Computed values

formula & symmetry & system & functional & remark & result & experiment \\
\hline
InAlGa2P4 & Cm & (010) surface, 4.0 Å film & DFT-PBEsol & - & conduction band minimum below the vacuum level 3.80 eV & - \\
Si2CGe & Cm & (010)-oriented surface, t_film = 6.9 Å & DFT-PBE & - & conduction band minimum below the vacuum level 4.27 eV & - \\
Li2TaNbO6 & R-3 & - & SevenNet-0 (machine-learned potential) & - & enthalpy of formation -2.61 eV/atom & - \\
Ga2TeSe & R3m & 2D sheet, 2L & PBEsol+D3 & - & calculated energy band gap 0.96 eV & GaTe0.5Se0.5 (alloy, monoclinic, C2/m): band gap 1.8 eV (nanostructure, photoluminescence) \\
CdMnCl4 (cadmium manganese chloride) & P2/m & 2D sheet, 1-layer & rev-vdW-DF2 & - & largest single-site spin moment (m_max) 4.437 μB & - \\
HfVO4 (hafnium vanadium oxide) & Cmmm & (010)-oriented surface, t_film = 13.2 Å & DFT-PBEsol & - & DOS within ~0.2 eV of E_F 0.508 states/eV per atom; spin polarization P close to the Fermi level 100 %; largest single-site spin moment (m_max) 0.892 μB & - \\
corundum-type Lu2S3 & - & - & PBEsol+D3 & doubtful & conduction-band effective mass 0.84 m_e & - \\
hexagonal Lu2O3 & - & - & PBE+D3(BJ) & - & calculated energy band gap 3.91 eV & Lu2O3 (cubic, Ia-3): band gap 5.8 eV \\
RbC8 (rubidium carbide) & P6/mmm & (10-10)-oriented surface, t_film = 8.5 Å & DFT-PBE & - & vacuum work function 2.55 eV & - \\
anti-NiAs-type NbN & - & neutral Nb vacancy, in the niobium-rich limit, using a cell of 36 atoms & SevenNet-0 (machine-learned potential) & - & formation energy 0.39 eV & - \\
Ga4As3Sb & Cm & (010)-oriented surface, t_film = 8.2 Å & DFT-PBEsol & - & conduction band minimum below the vacuum level 3.91 eV & - \\
InGaAsBi & R3m & (11-20)-oriented surface, t_film = 6.6 Å & HSE06+D4 & - & valence band maximum below the vacuum level 4.73 eV & - \\
HgZnSSe & P3m1 & (11-20)-oriented surface, t_film = 4.1 Å & DFT-PBE & - & calculated direct band gap 2.057 eV & - \\
CaF2-type CoSi2 & - & - & DFT-PBEsol & - & atomic volume 12.5 Å³ per atom & volume 12.87 Å³/atom (diffraction) \\
Nb5Hf3C7N & Amm2 & - & DFT-PBE & - & calculated energy band gap 0.00 eV & - \\
Hf3GeO8 & C2/m & - & PBE0@PBE & - & calculated energy band gap 4.95 eV & - \\
InGa2N3 (indium gallium nitride) & I-4m2 & neutral In vacancy, relative to the pure elements, supercell of 30 atoms & DFT-PBEsol & - & formation energy 5.80 eV & - \\
CaCdNi5Zn5 & P3m1 & - & RPBE & - & atomic volume 15.2 Å³ per atom & - \\
Al2Ga4P3As3 & P3m1 & Ge incorporated on the P sublattice (site 3 of 3), 1 out of 9 & PBEsol+D3(BJ) & doubtful & total magnetic moment per cell 0.000 μB; largest single-site spin moment (m_max) 0.000 μB & - \\
Al10As2Sb5P3 & Pm & - & DFT-PBE & - & hole effective mass (harmonic mean over directions) 0.270 m_e & - \\
ScNbB2 (scandium niobium boride) & Pmc21 & neutral Sc vacancy, relative to the pure elements, supercell of 32 atoms & DFT (LDA) & doubtful: it includes the strain energy of another functional's geometry & formation energy 5.03 eV & - \\
B1 AlN & - & O incorporated on the N sublattice, 1 out of 27 & DFT-PBE & - & lattice parameter a 4.093 Å; mean distance between the dopant and its 6 nearest neighbours 2.112 Å; volumetric strain based on volume per atom 1.232 % & - \\
intermetallic Ni2InBi & Pmn21 & - & DFT-PBEsol & - & lattice parameter a 4.014 Å; b lattice parameter 6.383 Å; c 5.287 Å; crystal density 10.82 g/cm³; mean NN distance 2.602 Å; smallest interatomic separation 2.539 Å & - \\
MoTiS2Te2 & P-6m2 & Br incorporated on the S sublattice, 1 out of 8 & rev-vdW-DF2 & doubtful & DOS within ~0.4 eV of E_F 0.727 states/eV per atom & - \\
scheelite-type PbWO4 & I41/a & (001) surface, 8.7 Å film & DFT-PBE & - & conduction band minimum below the vacuum level 3.87 eV & - \\
Si2CO6 & C2 & - & DFT-PBE & - & calculated largest spacing between adjacent energy levels near the Fermi level 6.098 eV; calculated electronic gap between occupied and empty levels 6.098 eV & - \\
LaH2 (lanthanum hydride) & - & (111)-oriented slab, around 10 angstroms thick, outermost hydrogen swapped out for iodine & DFT-PBEsol & - & vacuum work function 4.18 eV & - \\
Co4SiGe3 & R3 & Zn incorporated on the Co sublattice (next to 6 Co, 6 Ge and 1 Si), +1% biaxial strain in the (0001) plane (cubic {111}), 12.5% Zn substitution & DFT-PBE & - & calculated electronic gap between occupied and empty levels 0.000 eV & - \\
BiAs & R3m & neutral Bi-on-As antisite, 32-atom cell, As-rich & PET-MAD-S 1.6 (machine-learned potential) & - & formation energy 0.36 eV & - \\
ZrO2 (zirconium oxide) & Pca21 & (100)-oriented surface, t_film = 7.9 Å & DFT (LDA) & doubtful: it includes the strain energy of another functional's geometry & surface energy γ 1.66 J m⁻² & ZrO2 (amorphous): mean surface energy 0.5 J/m² (surface in air, drop solution calorimetry) \\
MgPb & P4/mmm & - & DFT-PBE & - & DOS within ~0.2 eV of E_F 0.449 states/eV per atom; average Fermi velocity 11.99 10⁵ m/s & - \\
BaIr2P2 & I4/mmm & (101) surface, 7.5 Å film & DFT-PBEsol & - & surface energy γ 1.00 J m⁻² & - \\